Computed values

compound & space group & functional & remark & result & measured \\
\hline
K2HgSnS4 & I-42m & r²SCAN & - & atomic volume 26.0 A^3/atom & - \\
BaNb4O6 & P4/mmm & PBEsol+DMFT at 600 K, paramagnetic & - & effective mass enhancement from dynamical mean-field theory 1.15; DMFT-calculated electronic heat capacity coefficient per f.u. 8.4 mJ/(mol K²); instantaneous local moment from dynamical mean-field theory 1.545 μB; DMFT persistent local moment 0.14 μB; DMFT gap in the paramagnetic phase 0.0 eV & - \\
spinel CdAl$_2$O$_4$ & - & G0W0@r2SCAN, before the exciton & - & calculated G₀W₀ quasiparticle gap (excitonic effects neglected) 5.44 eV & - \\
Ta$_6$Ga$_5$ & P6$_3$/mmc & r²SCAN & - & E$_f$ -0.26 eV atom⁻¹ & - \\
NdCrTeO$_6$ & P$\bar{3}$1c & r2SCAN+U & - & atomic volume 13.1 A^3/atom & - \\
NiGaSn & F-43m & r²SCAN & - & E$_f$ -0.24 eV atom⁻¹ & - \\
AgMg$_2$F$_5$ & Cmmm & HSE06 & - & net spin moment 0.00 μB/atom & - \\
In$_4$Te$_3$ & Pnnm & G0W0@r2SCAN (with r2SCAN's spin-orbit coupling added) & - & calculated G0W0+SOC direct band gap 0.55 eV; calculated ΔE$_g$ (direct minus fundamental, SOC-corrected G0W0) 0.00 eV & - \\
gibbsite Al(OH)$_3$ & P2$_1$/c & r2SCAN+rVV10 & - & atomic volume 7.4 A^3/atom & volume = 7.39 Å³/atom (diffraction) \\
Th$_2$Rh$_3$Sn$_5$ & Cmc2$_1$ & r²SCAN & - & theoretical density 10.32 g/cm^3; decomposition energy (negative if stable) -20 meV/atom; cohesive energy per atom 5.18 eV atom⁻¹; density of states at the Fermi level 0.30 per eV per atom & - \\
Ta2Te & P4/nmm & r²SCAN & - & logarithmic moment ω$_{log}$ of the Eliashberg spectral function at the r2SCAN level 10.7 meV; intrinsic London penetration depth calculated with r²SCAN 134 nm; ξ$_{clean}$ (r²SCAN) 10 nm; relative spread of the superconducting gap Δ$_k$ across the Fermi surface in r2SCAN 41 %; λ$_{ep}$⟨(ħω)²⟩ with the r²SCAN functional 212 meV² & - \\
PbCrO(BO$_3$) & Pnma & HSE06 & - & maximum local magnetic moment 2.41 μB; μ$_{0M}$ 0.00 T; energy of the lowest non-ferromagnetic order relative to the ferromagnetic state -3 meV per magnetic atom & - \\
NaIO$_3$ & R3m & AFQMC on cohesion (with the RPA's size correction) & - & auxiliary-field QMC cohesive energy E$_{coh}$ 3.03 eV atom⁻¹; proportion of the cohesion energy arising from correlation effects 70 % & - \\
Ti6CN3 & P21/m & r²SCAN & - & compression modulus 214 GPa & - \\
Cu2MgIn2S5 & Cm & HSE06 with spin-orbit coupling & - & offset of the lowest direct bandgap above the fundamental bandgap (HSE06 hybrid functional with spin–orbit interaction) 0.00 eV; HSE06 energy gap without minus with spin-orbit interaction 0.00 eV & - \\
Zr$_5$Ge$_4$ & Pnma & r²SCAN & - & atomic volume 19.4 A^3/atom & - \\
Sr$_4$Ti$_3$O$_{10}$ & I4/mmm & r2SCAN+U+rVV10 & - & E$_f$ -3.45 eV atom⁻¹ & - \\
Mg$_2$TeSe & R3m & r²SCAN & - & atomic volume 29.9 A^3/atom & - \\
V$_8$O & I4/mmm & r²SCAN & - & calculated band-gap energy 0.00 eV & - \\
Hf2TaSi2 & P4/mbm & r²SCAN & - & shear modulus μ 122 GPa; E 297 GPa & - \\
Th2Zn17-type Sm$_2$Fe$_{15}$Al$_2$ & - & r2SCAN+DMFT at 600 K with a fixed double counting, paramagnetic & 4f levels left out; 4f moments left out & DMFT gap in the paramagnetic phase 0.0 eV; largest DMFT instantaneous on-site magnetic moment (z component) 2.20 μB; maximum single-axis long-lived local moment of the paramagnetic phase from DMFT 1.41 μB & - \\
CdAlSbTe & R3m & r²SCAN & - & theoretical density 5.04 g/cm^3; decomposition energy (negative if stable) 18 meV/atom; cohesive energy per atom 2.77 eV atom⁻¹ & - \\
Zr$_5$CuSn$_3$ & P6$_3$/mcm & r²SCAN & - & net spin moment 0.00 μB/atom & - \\
Zn$_3$Ga$_2$Te$_6$ & C2 & r²SCAN & - & atomic volume 30.0 A^3/atom & - \\